Simulation summary

Ba2SnTi3O9 (P4/mmm, No. 123) was studied in B3LYP, where its calculated Eg equals 2.88 eV.
Within PW91, CaMoO3 (Cmcm, No. 63) is found to have a calculated Eg of 0.00 eV.
TiCoGa5 (P4/mmm, No. 123) (+2% axial strain in the [001] direction) was studied in DFT-PBE, where its calculated Eg equals 0.00 eV.
SnCu3O4 (P2/m) (at 1.5 GPa) was studied in SCAN, where its calculated Eg equals 0.40 eV.
Within DFT-r2SCAN, a free-standing 2D crystal of Hf3S5Se (biaxially strained in plane by +1.5%) is found to have a calculated Eg of 1.73 eV.
Within DFT-PBE, La2LuAlO6 (Pm) is found to have a calculated Eg of 3.38 eV.
Ga5AlN6 (Cm, No. 8) (biaxially strained by +4.5% in the (100) plane) was studied in HSE06@PBE, where its calculated Eg equals 2.45 eV.
Within PBE0@PBE, a free-standing 2D crystal of GeSb2SeTe3 is found to have a calculated Eg of 0.99 eV.
RuNiPtAl2 (I4mm, No. 107) was studied in WC, where its calculated Eg equals 0.00 eV.
W5Mo2 (I4/mmm, No. 139) (biaxially strained by +2.4% in the (001) plane) was studied in DFT-PBE, where its calculated Eg equals 0.00 eV.
Within HSEsol, InGaSe2 (P-3m1) (-2.4% biaxial strain in the (0001) plane) is found to have a calculated Eg of 1.65 eV.
Within DFT-r2SCAN, Pb2SnSe3 (Fmmm) (remark: doubtful: so small a gap may close between the k-points) is found to have a calculated Eg of 0.03 eV. In the lab, Pb2SnSe3 (alloy, Fm-3m) shows a band gap of 0.1 eV (film, doped, 2 K, infrared Landau-level magneto-spectroscopy).
TiO2 (P4_2/nmc, No. 137) (P = 16 GPa) was studied in DFT-PBEsol, where its calculated Eg equals 2.34 eV. Experiment gives TiO2 (I41/amd) at ambient pressure a band gap of 3.17 eV (powder, 295 K, diffuse reflectance).
ScAuGe (P6_3mc, No. 186) (P = 5 GPa) was studied in DFT-r2SCAN, where its calculated Eg equals 0.00 eV.
Within PBE0, Li2S (Fm-3m, No. 225) (P = 4 GPa) is found to have a calculated Eg of 4.98 eV.
Na3AgH4O4 (Cm, No. 8) was studied in HSE06@PBE, where its calculated Eg equals 2.78 eV.
Within GW (G0W0 from PBE), rock-salt AgI is found to have a calculated Eg of 1.66 eV. In the lab, AgI (phase not stated) shows a band gap of 2.78 eV.
zinc-blende CdTe (F-43m) was studied in RPBE+D3, where its calculated Eg equals 0.89 eV. When it is measured, the band gap is 1.44 eV (298 K).
Li2GeO3 (Cmc21) (-0.5% biaxial strain in the (010) plane) was studied in HSE06@PBE, where its calculated Eg equals 5.38 eV. In experiments on unstrained Li2GeO3 (Cmc21), the optical gap is 6.0 eV.
Cu3In2AlO6 (C2/m) was studied in PBEsol0, where its calculated Eg equals 2.67 eV.
Within GW (G0W0 from PBE), SrPbZrTiO6 (Pmm2, No. 25) is found to have a calculated Eg of 4.21 eV.
Within DFT-HSE06, Hg3Zn3SSe5 (P3m1, No. 156) is found to have a calculated Eg of 0.50 eV.
1T-HfSe2 (P-3m1) (-3% biaxial strain in the (0001) plane) was studied in PBE+D3(BJ), where its calculated Eg equals 0.00 eV. Experimentally, unstrained HfSe2 (P-3m1) has a band gap of 1.13 eV.
Within HSE06@PBE, Al2PSb (R3m, No. 160) ((0001) in-plane biaxial strain of +2%, no out-of-plane cell relaxation) is found to have a calculated Eg of 0.91 eV.
Ga4SbAs2P (P-42m, No. 111) was studied in mBJ, where its calculated Eg equals 1.02 eV.
stannite Ag2ZnSnS4 (biaxially strained by +2.4% in the (100) plane) was studied in HSE06@PBE, where its calculated Eg equals 1.17 eV.
Ba3SeTe2 (P-6m2, No. 187) was studied in HSE03, where its calculated Eg equals 2.32 eV.
Within DFT-HSE06, PbSiC2 (P3m1, No. 156) is found to have a calculated Eg of 1.20 eV.
Within HSE06@PBE, Hf3N2O3 (Cmcm, No. 63) is found to have a calculated Eg of 4.70 eV.
Within HSE06@PBE, PbBeS2 (P3m1, No. 156) is found to have a calculated Eg of 1.39 eV.
Ga6Al2NP7 (Pm) (+1.6% biaxial strain in the (100) plane) was studied in PBE+D3(BJ), where its calculated Eg equals 0.74 eV.
MgZn7Te8 (Pm, No. 6) was studied in HSE06@PBE, where its calculated Eg equals 2.22 eV.